{"compound": "beta-gallium(III) selenide", "system": "[100], [010] shear strain component = +5.4%", "method": "PBEsol", "theoretical smallest direct gap [eV]": 1.032, "experiment": "unstrained Ga2Se3 (β, Cc): band gap 1.98 eV (300 K, electrical)"}
{"compound": "orthorhombic copper germanide", "system": "(001) in-plane biaxial strain of -1%", "method": "PET-MAD-S 1.6 (machine-learned potential)", "volume [Å³ per atom]": 12.2}
{"compound": "LiRbSe", "space_group": "P4/nmm, No. 129", "method": "PBEsol", "theoretical smallest direct gap [eV]": 2.438}
{"compound": "BiPd6Pb", "space_group": "P4/mmm, No. 123", "method": "rMS-RPBEl", "remark": "doubtful", "density of states within about 0.2 eV of the Fermi level [states/eV per atom]": 0.450}
{"compound": "C40 tantalum disilicide", "system": "+1% strain applied along the [11-20] axis", "method": "r²SCAN", "volume [Å³ per atom]": 14.5, "experiment": "unstrained TaSi2 (P6422): volume 14.47 Å³/atom (diffraction)"}
{"compound": "AlGa3N3P", "space_group": "Pm, No. 6", "method": "PET-MAD-S 1.6 (machine-learned potential)", "bulk modulus [GPa]": 154}
{"compound": "ordered CdS0.25Te0.75", "space_group": "P3m1, No. 156", "method": "TM", "formation energy [eV per atom]": -0.37}
{"compound": "Cu3IrSc4", "space_group": "I4/mmm, No. 139", "system": "I4/mmm-ordered, unlike-pair fraction 42%", "method": "HSE06", "remark": "doubtful: it includes the strain energy of another functional's geometry", "formation energy [eV per atom]": -0.53}
{"compound": "ordered Si0.3Ge0.7", "space_group": "I-4m2, No. 119", "system": "+1.6% strain applied along the [100] axis", "method": "HSE06", "volume [Å³ per atom]": 22.1}
{"compound": "Al2TaTi3C2", "space_group": "P3m1, No. 156", "system": "(10-10) in-plane biaxial strain of -0.75%", "method": "PBEsol", "density of states within about 0.2 eV of the Fermi level [states/eV per atom]": 0.368, "energy relative to the unstrained cell [meV/atom]": 1.845, "mean in-plane stress, positive in tension [GPa]": -2.793}
{"compound": "Fe8Ti3Mg", "space_group": "R3m, No. 160", "method": "EAM (force field)", "lowest optical phonon at the zone centre (negative if imaginary) [cm⁻¹]": 117.4}
{"compound": "LaMgNO", "space_group": "Pca2_1, No. 29", "method": "r²SCAN", "formation energy [eV per atom]": -2.23}
{"compound": "TaLaSn2O6", "space_group": "R-3, No. 148", "method": "AM05", "hole mass (harmonic mean over directions) [m_e]": 0.680}
{"compound": "C5H4N2O3S2", "space_group": "P-1, No. 2", "method": "HSE06+D3(BJ)", "theoretical band gap [eV]": 3.09}
{"compound": "Ag5Ti", "space_group": "P4/mmm, No. 123", "method": "MACE-MPA-0 (machine-learned potential)", "volume [Å³ per atom]": 17.8}
{"compound": "In2PAs", "space_group": "R-3m", "method": "GFN1-xTB (tight binding)", "shear modulus (Hill average) [GPa]": 16.65, "Young's modulus (Hill average) [GPa]": 44.93, "elastic constant C11 [GPa]": 60.24, "elastic constant C12 [GPa]": 35.68, "elastic constant C13 [GPa]": 37.28, "elastic constant C33 [GPa]": 131.6}
{"compound": "Al2CoIr2VTi2", "space_group": "I222, No. 23", "method": "PET-OMat-S (machine-learned potential)", "shear modulus (Hill average) [GPa]": 95.01, "Young's modulus (Hill average) [GPa]": 242.9, "highest zone-centre vibration of the computed cell [cm⁻¹]": 388.5, "energy relative to the P-4m2 order with 100% unlike pairs [meV/atom]": 24.52, "Poisson's ratio (Hill average)": 0.278, "longitudinal speed of sound in a polycrystal [km/s]": 5.705}
{"compound": "Au4AgCu3Hf4Mg4", "space_group": "P-43m, No. 215", "method": "optB88-vdW", "remark": "doubtful: it includes the strain energy of another functional's geometry", "formation energy [eV per atom]": -0.38}
{"compound": "ordered InAs0.25Sb0.75", "space_group": "Pmm2, No. 25", "method": "AM05", "remark": "doubtful: it includes the strain energy of another functional's geometry", "energy relative to the I-42m order [meV/atom]": 1.693}
{"compound": "YMnSb2", "space_group": "P4/nmm", "method": "PET-OMat-S (machine-learned potential)", "remark": "without LO-TO splitting", "highest zone-center phonon frequency [cm⁻¹]": 181}
{"compound": "RuLa2LiO6", "space_group": "P2_1/c, No. 14", "system": "(001) in-plane biaxial strain of -1.2%", "method": "r²SCAN", "onset of strong absorption (10 per μm) [eV]": 2.337, "reflectance at 589 nm [%]": 24.79, "refractive index at 589 nm": 2.981, "extinction coefficient at 589 nm": 0.090, "refractive index at 193 nm": 2.379, "extinction coefficient at 193 nm": 1.286}
{"compound": "CuLuBaS3", "space_group": "Cmcm, No. 63", "method": "r²SCAN", "volume [Å³ per atom]": 22.4}
{"compound": "antimonselite (antimony selenide)", "system": "[001], [010] shear strain component = +1.5%", "method": "r2SCAN+D3(BJ)", "mean electron effective mass [electron masses]": 0.36, "experiment": "unstrained Sb2Se3 (Pnma): electron mass 2.2 m_e"}
{"compound": "VRb2Br2I4", "space_group": "I4/mmm, No. 139", "method": "HSE06", "net magnetic moment [μB per atom]": 0.11}